Calculated properties

In the lab, Al2MgO4 (Fd-3m) shows a shear modulus of 107 GPa (cubic, 293 K, polycrystal average from single-crystal data), a Young's modulus of 260 GPa (spinel, typical, dense ceramic), a Poisson's ratio of 0.26 (spinel, polycrystal), a C11 of 279 GPa (cubic, single crystal) and a C12 of 155.4 GPa (spinel, 293 K). At the PBE0 level, normal spinel Al2MgO4 shows a G (polycrystalline average) of 107 GPa, a polycrystalline Young's modulus E of 272 GPa, a polycrystalline Poisson's ratio ν of 0.275, an elastic constant C11 of 284 GPa, an elastic constant C12 of 161 GPa and an elastic constant C13 of 161 GPa.

When Cr (Im-3m) is measured, the shear modulus is 115 GPa (handbook value), the Young's modulus is 280 GPa (293 K), the Poisson's ratio is 0.21 (bcc), the C11 is 350 GPa (single crystal, 293 K) and the C12 is 67.8 GPa (single crystal, 300 K). According to HSE06+D3, Cr (space group Im-3m) has a G (polycrystalline average) of 123 GPa, a polycrystalline Young's modulus E of 273 GPa, a polycrystalline Poisson's ratio ν of 0.107, an elastic constant C11 of 285 GPa, an elastic constant C12 of 31.2 GPa and an elastic constant C13 of 31.2 GPa.